According to r²SCAN+U, Mg11V5O16 (Pm) has a volume of 9.5 Å³ per atom.

At the r2SCAN level, Co₂₃Ni₃ (P4̄3m) shows a volume of 10.9 Å³ per atom.

According to r2SCAN, Ge₂N (Cc) has a volume of 17.6 Å³ per atom.

According to r2SCAN, GeS₂ (I4̄2d) has a volume of 24.2 Å³ per atom. When GeS2 (I-42d) is measured, the volume is 22.88 Å³/atom (diffraction).

At the r²SCAN+U level, SrFeSi₂O₆ (Ama2) shows a volume of 14.4 Å³ per atom.

According to r2SCAN, ScKr₂F₇ (P4mm) has a volume of 17.4 Å³ per atom.

At the r²SCAN+rVV10 level, V₂AlAs₃ (P6₃/mmc) shows a volume of 16.9 Å³ per atom.

At the r2SCAN level, CaMg₃Nb₅ (P2₁/m) shows a volume of 21.4 Å³ per atom.

According to r²SCAN+rVV10, Ru3Te5 (P21/c) has a volume of 22.3 Å³ per atom.

At the r2SCAN level, YPt3In (P-31c) shows a volume of 18.7 Å³ per atom.

At the r²SCAN+rVV10 level, CuSnO₃ (P2₁/c) shows a volume of 11.4 Å³ per atom.

At the r²SCAN+rVV10 level, Zn₃NiTe₅ (Pm) shows a volume of 26.5 Å³ per atom.

According to r2SCAN, GdCuCr₄S₈ (F4̄3m) has a volume of 19.2 Å³ per atom.

According to PBEsol, Bi (I41/amd) has a volume of 32.1 Å³ per atom. When Bi (R-3m) is measured, the volume is 35.38 Å³/atom (diffraction).

According to r2SCAN, Gd2Zn2O5 (C2/m) has a volume of 13.0 Å³ per atom.

According to r2SCAN, BaPt₂O₅ (Fmmm) has a volume of 15.1 Å³ per atom.

At the r2SCAN level, Ba2V2O5 (P4/mmm) shows a volume of 13.9 Å³ per atom.

At the r²SCAN+rVV10 level, Te₃S₅ (P1̄) shows a volume of 30.0 Å³ per atom.

At the HSE06 level, SrLaGaTcO₆ (P4̄3m) shows a volume of 12.0 Å³ per atom.

At the r2SCAN level, Mg2TiVN4 (R-3m) shows a volume of 9.5 Å³ per atom.

At the r2SCAN level, Au2GeMoO6 (P3) shows a volume of 12.6 Å³ per atom.

At the r2SCAN level, BaPtI₄ (I4/mcm) shows a volume of 40.7 Å³ per atom.

According to r2SCAN, V3Co3GaGe2 (P-62m) has a volume of 13.0 Å³ per atom.

At the LAK level, antifluorite Rb₂Se (Fm3̄m) shows a volume of 43.2 Å³ per atom. In experiments on it, the volume is 42.97 Å³/atom (diffraction).

At the HSE06 level, BaMn₃S₄ (P3₁21) shows a volume of 24.8 Å³ per atom.

At the r²SCAN+U+rVV10 level, CuFe(CO3)2 (P-1) shows a volume of 9.5 Å³ per atom.

According to r2SCAN, Fe₄C (P6₁22) has a volume of 10.6 Å³ per atom.

At the r2SCAN level, CuNiO3 (R3c) shows a volume of 9.2 Å³ per atom.

According to r2SCAN, CoNb₂N₃ (P6₃/mcm) has a volume of 10.2 Å³ per atom.

At the r²SCAN+rVV10 level, Al₄As₂Se₃ (Cc) shows a volume of 23.9 Å³ per atom.

According to r2SCAN, Ca₂Fe₂TaN₅ (P2₁) has a volume of 14.0 Å³ per atom.

According to r2SCAN, AgIr₂O₅ (Pmma) has a volume of 11.8 Å³ per atom.